First-principles data

CsHfSe2F in P21/m was studied in r2SCAN+rVV10, where its mean atomic volume equals 27.9 Å³/atom.

La2AuGa intermetallic in P4/mmm, tetragonal was studied in r2SCAN meta-GGA, where its mean atomic volume equals 26.9 Å³/atom.

Hf5Co4Rh intermetallic in P4/mmm, tetragonal was studied in r2SCAN meta-GGA, where its mean atomic volume equals 16.2 Å³/atom.

C3HI2NS in P21/c, monoclinic was studied in r2SCAN+rVV10, where its mean atomic volume equals 21.2 Å³/atom. When C3HI2NS (P21/c) is measured, the volume is 22.12 Å³/atom (295 K, diffraction).

Cu8Au4Ga intermetallic in Pmm2, orthorhombic was studied in r2SCAN meta-GGA, where its mean atomic volume equals 14.1 Å³/atom.

Within r2SCAN meta-GGA, the iron palladium antimonide Fe2Pd9Sb in P4/mmm, tetragonal is found to have a mean atomic volume of 15.0 Å³/atom.

Within r2SCAN meta-GGA, La3RhSn3 in C2/m is found to have a mean atomic volume of 28.7 Å³/atom.

Within r2SCAN meta-GGA, TiPtGa intermetallic in P63/mmc, hexagonal is found to have a mean atomic volume of 15.3 Å³/atom.

the lanthanum copper titanium selenide La2CuTiSe5 in Cmc21, orthorhombic was studied in r2SCAN meta-GGA, where its mean atomic volume equals 23.5 Å³/atom.

Dy5Au2Sb in I4/mcm was studied in r2SCAN meta-GGA, where its mean atomic volume equals 26.1 Å³/atom.

Within r2SCAN+rVV10, K2Pb2S3 in I213 is found to have a mean atomic volume of 29.8 Å³/atom.

K2HI in Pnma was studied in r2SCAN+rVV10, where its mean atomic volume equals 32.1 Å³/atom.